* manganese metasilicate clinopyroxene: vdW-DF2, Reuss's bound, as under hydrostatic pressure bulk modulus 53 GPa [observed: bulk modulus 102 GPa (clinopyroxene P21/c)]
* YAB (YAl3(BO3)4) (space group R32): revPBE+D3, Reuss's bound, as under hydrostatic pressure bulk modulus 185 GPa
* cubic perovskite potassium manganese trifluoride: PBE0 bulk modulus 66 GPa [observed: bulk modulus 64.89 GPa (perovskite, single crystal, 298 K, adiabatic, ultrasonic pulse)]
* rutile titania (space group P4_2/mnm): revPBE bulk modulus 194 GPa [observed: bulk modulus 206 GPa (rutile)]
* pyrochlore ytterbium titanate: vdW-DF3-opt2 bulk modulus 184 GPa [observed: bulk modulus 219 GPa (high-pressure X-ray diffraction)]
* CaZn2 (space group Imma): r2SCANh bulk modulus 49 GPa
* NaCl-type potassium bromide: optB86b-vdW bulk modulus 16 GPa [observed: bulk modulus 15.4 GPa]
* Bi4Ge3O12 (BGO) (space group I-43d): BLYP bulk modulus 40 GPa